DFT results

With EAM (force field), we obtain for Co₂PdNi₆ [C2/m] (remark: without LO-TO splitting) a top zone-centre optical mode of 291 1/cm.
With CHGNet 0.3.0 (machine-learned potential), we obtain for wurtzite ZnS [P63mc] (+1.5% biaxial strain in the (11-20) plane) (remark: without LO-TO splitting) a top zone-centre optical mode of 270 1/cm. When unstrained ZnS (F-43m) is measured, the highest zone-centre phonon is 277 cm⁻¹ (Raman scattering at room temperature).
With PBEsol, we obtain for CdPt₂Al [P4/mmm] (remark: without LO-TO splitting) a top zone-centre optical mode of 348 1/cm.
With HSEsol, we obtain for Mn₆C [P3̄1m] (remark: without LO-TO splitting) a top zone-centre optical mode of 767 1/cm.